Simulation summary

Calculations on β-Co<sub>2</sub>P<sub>2</sub>O<sub>7</sub> with r2SCAN yield a lattice parameter a of 6.522 Å, a b of 8.347 Å, a c of 4.473 Å, a mass per unit volume of 4.085 g cm⁻³, a mean nearest-neighbour distance of 1.625 Å and a conventional-cell β of 103.1 °.

With r2SCAN, we obtain for Cu2Ga2Se3S (space group C2) (at 4 GPa) a lattice parameter a of 12.04 Å, a b of 5.453 Å, a c of 5.435 Å, a mass per unit volume of 5.568 g cm⁻³ and a mean nearest-neighbour distance of 2.297 Å.

Calculations on CsNa<sub>2</sub>Bi (space group #59) with HSE06 yield a lattice parameter a of 5.512 Å, a b of 7.658 Å, a c of 7.841 Å, a mass per unit volume of 3.892 g cm⁻³, a mean nearest-neighbour distance of 3.449 Å and a d<sub>min</sub>(Cs–first shell) of 4.100 Å.

Calculations on In<sub>4</sub>Al<sub>2</sub>PSb<sub>5</sub> (space group #156) (-1.5% biaxial strain in the (0001) plane) with r2SCAN yield a lattice parameter a of 4.385 Å, a c of 22.27 Å, a mass per unit volume of 5.164 g cm⁻³, a mean nearest-neighbour distance of 2.688 Å, a d<sub>min</sub>(In–first shell) of 2.568 Å and a maximum first-shell bond length around indium of 2.832 Å.

Calculations on HfTiSn<sub>2</sub>C<sub>4</sub> (space group #156) with r2SCAN yield a lattice parameter a of 3.521 Å, a c of 11.43 Å, a mass per unit volume of 6.925 g cm⁻³, a mean nearest-neighbour distance of 2.123 Å, a d<sub>min</sub>(Hf–first shell) of 2.158 Å and a maximum first-shell bond length around hafnium of 2.170 Å.

With r2SCAN, we obtain for MgTlF<sub>3</sub> fluoroperovskite (at 8 GPa) a lattice parameter a of 3.970 Å, a mass per unit volume of 7.583 g cm⁻³, a mean nearest-neighbour distance of 2.149 Å, a d<sub>min</sub>(F–first shell) of 1.985 Å, a maximum first-shell bond length around fluorine of 1.985 Å and a change in cell volume of -7.907 %.

With r2SCAN, we obtain for trirutile MgBi<sub>2</sub>O<sub>6</sub> a lattice parameter a of 4.843 Å, a c of 9.761 Å, a mass per unit volume of 7.808 g cm⁻³, a mean nearest-neighbour distance of 2.087 Å, a d<sub>min</sub>(Mg–first shell) of 2.079 Å and a maximum first-shell bond length around magnesium of 2.086 Å. In experiments on it, a = 4.826, c = 9.719 Å (trirutile, X-ray diffraction).

Calculations on Ru<sub>5</sub>Ni (space group #187) (at 20 GPa) with r2SCAN yield a lattice parameter a of 2.638 Å, a c of 12.32 Å, a mass per unit volume of 12.61 g cm⁻³, a mean nearest-neighbour distance of 2.539 Å, a d<sub>min</sub>(Ni–first shell) of 2.499 Å and a maximum first-shell bond length around nickel of 2.638 Å.

Calculations on Ca<sub>2</sub>V<sub>2</sub>O<sub>7</sub> (space group #2) with r2SCAN yield a lattice parameter a of 6.662 Å, a b of 6.944 Å, a c of 7.024 Å, a mass per unit volume of 3.377 g cm⁻³, a mean nearest-neighbour distance of 1.819 Å and a d<sub>min</sub>(V–first shell) of 1.654 Å. In the lab, it shows a = 6.667, b = 6.92, c = 7.016 Å (X-ray diffraction, on the paper's own axes).

Calculations on MgGa<sub>2</sub>SiN<sub>4</sub> (space group #121) (at 6 GPa) with r2SCAN yield a lattice parameter a of 4.499 Å, a c of 8.406 Å, a mass per unit volume of 4.839 g cm⁻³, a mean nearest-neighbour distance of 1.825 Å, a d<sub>min</sub>(Si–first shell) of 1.738 Å and a maximum first-shell bond length around silicon of 1.738 Å.

Calculations on InAl2N3 (space group P-3m1) (at 3 GPa) with r2SCAN yield a lattice parameter a of 2.989 Å, a c of 7.426 Å, a mass per unit volume of 6.094 g cm⁻³, a mean nearest-neighbour distance of 2.087 Å, a d<sub>min</sub>(N–first shell) of 2.047 Å and a maximum first-shell bond length around nitrogen of 2.259 Å.

With PBEsol, we obtain for HfMoCu (space group #129) a lattice parameter a of 3.214 Å, a c of 9.169 Å, a mass per unit volume of 11.85 g cm⁻³ and a mean nearest-neighbour distance of 2.673 Å.

With r2SCAN, we obtain for kesterite Cu<sub>2</sub>ZnSnSe<sub>4</sub> (space group #82) (at 3 GPa) a lattice parameter a of 5.619 Å, a c of 11.23 Å, a mass per unit volume of 5.875 g cm⁻³, a mean nearest-neighbour distance of 2.405 Å, a d<sub>min</sub>(Sn–first shell) of 2.557 Å and a maximum first-shell bond length around tin of 2.557 Å. As measured, Cu2ZnSnSe4 (I-4) at ambient pressure has a = 5.702, c = 11.352 Å (powder). As measured, Cu2ZnSnSe4 (tetragonal, I-4) has a density of 5.657 g/cm³ (single crystal, grown by chemical transport, X-ray density).

Calculations on Sr2Ga2Al2TeS7 (space group Cm) with r2SCAN yield a lattice parameter a of 10.86 Å, a b of 10.65 Å, a c of 6.042 Å, a mass per unit volume of 3.425 g cm⁻³, a mean nearest-neighbour distance of 2.410 Å and a conventional-cell β of 90.60 °.

Calculations on MgSc<sub>2</sub>CSn (space group #123) with r2SCAN yield a lattice parameter a of 4.547 Å, a c of 4.373 Å, a mass per unit volume of 4.500 g cm⁻³, a mean nearest-neighbour distance of 2.415 Å and a Sc–neighbour distance averaged over the 2 closest atoms of 2.273 Å.

Calculations on TiVN2 (space group C2/m) with r2SCAN yield a lattice parameter a of 5.110 Å, a b of 2.952 Å, a c of 5.085 Å, a mass per unit volume of 5.829 g cm⁻³, a mean nearest-neighbour distance of 2.079 Å and a V–neighbour distance averaged over the 6 closest atoms of 2.077 Å.